2H-gallium(III) arsenide by DFT (r2SCAN) → onset of strong absorption (10 per μm) 2.386 eV, reflectance at 589 nm 34.72 %, refractive index at 589 nm 3.853, extinction coefficient at 589 nm 0.244, refractive index at 193 nm 1.357, extinction coefficient at 193 nm 2.845 [experiment: GaAs (zincblende, F-43m): refractive index = 3.3 (300 K)]
tetragonal Rb2TlCl5 (space group I4mm) by B3PW91 → onset of strong absorption (10 per μm) 4.324 eV, reflectance at 589 nm 6.781 %, refractive index at 589 nm 1.704, extinction coefficient at 589 nm 0.000, refractive index at 193 nm 2.045, extinction coefficient at 193 nm 0.209
tetragonal Ca2AgCuS2F2 (space group P-4m2) by B1WC → onset of strong absorption (10 per μm) 4.130 eV, reflectance at 589 nm 16.57 %, refractive index at 589 nm 2.373, extinction coefficient at 589 nm 0.000, refractive index at 193 nm 2.368, extinction coefficient at 193 nm 1.571
monoclinic ordered Si1.5Ge0.5C3 (space group Cm), under uniaxial strain of -2.4% in the [100] direction by DFT (r2SCAN) → onset of strong absorption (10 per μm) 3.792 eV, reflectance at 589 nm 23.33 %, refractive index at 589 nm 2.868, extinction coefficient at 589 nm 0.030, refractive index at 193 nm 3.637, extinction coefficient at 193 nm 1.461
Ba2In2O5 (space group Ima2) by DFT (r2SCAN) → onset of strong absorption (10 per μm) 3.467 eV, reflectance at 589 nm 14.32 %, refractive index at 589 nm 2.217, extinction coefficient at 589 nm 0.029, refractive index at 193 nm 2.315, extinction coefficient at 193 nm 0.647
La2LuAlO6 (space group I4/m) by B3LYP → onset of strong absorption (10 per μm) 6.338 eV, reflectance at 589 nm 11.57 %, refractive index at 589 nm 2.031, extinction coefficient at 589 nm 0.000, refractive index at 193 nm 2.860, extinction coefficient at 193 nm 0.241
trigonal CaSn2S3 (space group P-3m1), at a pressure of 4.5 GPa by DFT-PBEsol → onset of strong absorption (10 per μm) 1.682 eV, reflectance at 589 nm 42.87 %, refractive index at 589 nm 4.614, extinction coefficient at 589 nm 0.888, refractive index at 193 nm 1.072, extinction coefficient at 193 nm 2.073
AuCl3 (space group P21/c), +1.5% shear strain between [001] and [010] by M08-HX → onset of strong absorption (10 per μm) 5.466 eV, reflectance at 589 nm 10.19 %, refractive index at 589 nm 1.938, extinction coefficient at 589 nm 0.000, refractive index at 193 nm 1.674, extinction coefficient at 193 nm 0.976
epsilon-iron monosilicide (space group P213), -1.5% (110) biaxial strain by mBJ → onset of strong absorption (10 per μm) 0.987 eV, reflectance at 589 nm 51.04 %, refractive index at 589 nm 4.795, extinction coefficient at 589 nm 2.365, refractive index at 193 nm 2.763, extinction coefficient at 193 nm 2.356
2H-strontium nickelate, at a pressure of 6 GPa by GW (G0W0@HSE06) → onset of strong absorption (10 per μm) 4.406 eV, reflectance at 589 nm 16.87 %, refractive index at 589 nm 2.394, extinction coefficient at 589 nm 0.000, refractive index at 193 nm 1.302, extinction coefficient at 193 nm 1.555
La2MoO6 (space group I-42m), at 3 GPa by r2SCANh → onset of strong absorption (10 per μm) 5.285 eV, reflectance at 589 nm 12.06 %, refractive index at 589 nm 2.064, extinction coefficient at 589 nm 0.000, refractive index at 193 nm 2.155, extinction coefficient at 193 nm 0.499
hexagonal silicon dioxide (space group P6322), under uniaxial strain of -2.4% in the [11-20] direction by hybrid DFT (HSE06) → onset of strong absorption (10 per μm) 9.677 eV, reflectance at 589 nm 2.921 %, refractive index at 589 nm 1.412, extinction coefficient at 589 nm 0.000, refractive index at 193 nm 1.487, extinction coefficient at 193 nm 0.000 [experiment: unstrained SiO2 (amorphous, fused silica): refractive index = 1.459 (fiber)]
orthorhombic SnMgSe2 (space group Pmmn) by rev-vdW-DF2 (remark: doubtful) → onset of strong absorption (10 per μm) 1.158 eV, extinction coefficient at 589 nm 2.632
MgZn5SiO8 (space group Immm), on the lattice of Zn5CdSiO8 by hybrid DFT (HSE06) → onset of strong absorption (10 per μm) 4.904 eV, reflectance at 589 nm 9.639 %, refractive index at 589 nm 1.901, extinction coefficient at 589 nm 0.000, refractive index at 193 nm 2.180, extinction coefficient at 193 nm 0.458
orthorhombic Ga4AlP2As3 (space group Imm2), +2.4% (010) biaxial strain, out-of-plane dimension fixed by DFT (r2SCAN) → onset of strong absorption (10 per μm) 2.278 eV, reflectance at 589 nm 34.76 %, refractive index at 589 nm 3.844, refractive index at 193 nm 1.340, extinction coefficient at 193 nm 2.696
tetragonal MgGa2Te4 (space group P-42m) by DFT-PBEsol → onset of strong absorption (10 per μm) 1.744 eV, reflectance at 589 nm 33.96 %, refractive index at 589 nm 3.603, extinction coefficient at 589 nm 0.798, refractive index at 193 nm 1.226, extinction coefficient at 193 nm 2.364
trigonal TiSn4S4Se6 (space group P3m1) by r2SCAN+D3(BJ) → onset of strong absorption (10 per μm) 1.873 eV, reflectance at 589 nm 32.16 %, refractive index at 589 nm 3.438, extinction coefficient at 589 nm 0.759, refractive index at 193 nm 2.183, extinction coefficient at 193 nm 2.516
orthorhombic ordered ZnSe0.125Te0.875 (space group Pmm2), under +1.2% shear between [100] and [001] by TPSSh → onset of strong absorption (10 per μm) 3.062 eV, reflectance at 589 nm 25.62 %, refractive index at 589 nm 3.049, refractive index at 193 nm 1.818
rhombohedral Mg2ZrTiO6 (space group R3), +1% (11-20) biaxial strain by hybrid DFT (HSE06) → onset of strong absorption (10 per μm) 5.428 eV, reflectance at 589 nm 11.70 %, refractive index at 589 nm 2.039, extinction coefficient at 589 nm 0.000, refractive index at 193 nm 2.192, extinction coefficient at 193 nm 0.888
orthorhombic ZnGaNO (space group Pca21) by AM05 → onset of strong absorption (10 per μm) 3.158 eV, refractive index at 589 nm 2.299, refractive index at 193 nm 2.306, extinction coefficient at 193 nm 0.969
orthorhombic InGa4AlSb6 (space group Pmm2) by MS0 → onset of strong absorption (10 per μm) 1.498 eV, reflectance at 589 nm 43.61 %, refractive index at 589 nm 4.335, extinction coefficient at 589 nm 1.513, refractive index at 193 nm 0.751, extinction coefficient at 193 nm 2.224
defect chalcopyrite manganese selenogallate, under uniaxial strain of +1% in the [001] direction by hybrid DFT (HSE06) → onset of strong absorption (10 per μm) 3.604 eV, reflectance at 589 nm 19.56 %, refractive index at 589 nm 2.586, extinction coefficient at 589 nm 0.000, refractive index at 193 nm 2.454, extinction coefficient at 193 nm 1.732
monoclinic RbBrI6 (space group C2/m), at the lattice parameters of CsBrI6 by DFT-PBEsol → onset of strong absorption (10 per μm) 1.499 eV, reflectance at 589 nm 43.83 %, refractive index at 589 nm 3.679, refractive index at 193 nm 2.181, extinction coefficient at 193 nm 0.948
wurtzite-stannite copper zinc tin sulfide, at a pressure of 12 GPa by GAM → onset of strong absorption (10 per μm) 2.411 eV, reflectance at 589 nm 24.49 %, refractive index at 589 nm 2.925, extinction coefficient at 589 nm 0.300, refractive index at 193 nm 2.537, extinction coefficient at 193 nm 1.658 [experiment: Cu2ZnSnS4 (I-4) at ambient pressure: refractive index = 2.715 (at 400 nm, 300 K, spectroscopic ellipsometry)]
orthorhombic GaAl2N3 (space group Imm2) by DFT-PBEsol → onset of strong absorption (10 per μm) 4.366 eV, reflectance at 589 nm 16.21 %, refractive index at 589 nm 2.348, extinction coefficient at 589 nm 0.000, refractive index at 193 nm 3.055, extinction coefficient at 193 nm 1.175 [experiment: GaAl2N3 (alloy, P63mc): refractive index = 2.174 (film, in the basal plane, prism coupling at 632.8 nm)]
GeTiO3 (space group Pm-3m) by HSEsol → onset of strong absorption (10 per μm) 3.784 eV, reflectance at 589 nm 24.61 %, refractive index at 589 nm 2.969, extinction coefficient at 589 nm 0.000, refractive index at 193 nm 2.256, extinction coefficient at 193 nm 2.460
4H-zinc(II) sulfide by hybrid DFT (HSE06) → onset of strong absorption (10 per μm) 4.790 eV, reflectance at 589 nm 15.45 %, refractive index at 589 nm 2.296, extinction coefficient at 589 nm 0.000, refractive index at 193 nm 2.998, extinction coefficient at 193 nm 1.158 [experiment: ZnS (zincblende, F-43m): refractive index = 2.37 (average index)]
orthorhombic AlBiSe (space group Pnma) by evGW0@PBEsol → onset of strong absorption (10 per μm) 2.476 eV, reflectance at 589 nm 33.06 %, refractive index at 193 nm 1.422, extinction coefficient at 193 nm 2.131
rhombohedral rubidium hexafluoroiridate(V) (space group R-3m) by hybrid DFT (HSE06) → onset of strong absorption (10 per μm) 4.726 eV, reflectance at 589 nm 4.582 %, refractive index at 589 nm 1.520, extinction coefficient at 589 nm 0.147, refractive index at 193 nm 1.496, extinction coefficient at 193 nm 0.123
rhombohedral lutetium(III) sulfide (space group R-3m) by HSE06+D3(BJ) → onset of strong absorption (10 per μm) 3.814 eV, reflectance at 589 nm 17.92 %, refractive index at 589 nm 2.468, extinction coefficient at 589 nm 0.000, refractive index at 193 nm 2.272, extinction coefficient at 193 nm 1.691
Y3GaO6 (space group Cmc21) by HLE17 → onset of strong absorption (10 per μm) 5.681 eV, reflectance at 589 nm 9.973 %, refractive index at 589 nm 1.923, extinction coefficient at 589 nm 0.000, refractive index at 193 nm 2.548, extinction coefficient at 193 nm 0.505
cubic K2CaPbCl6 (space group Fm-3m) by hybrid DFT (HSE06) → onset of strong absorption (10 per μm) 5.503 eV, reflectance at 589 nm 6.483 %, refractive index at 589 nm 1.683, extinction coefficient at 589 nm 0.000, refractive index at 193 nm 1.890, extinction coefficient at 193 nm 0.490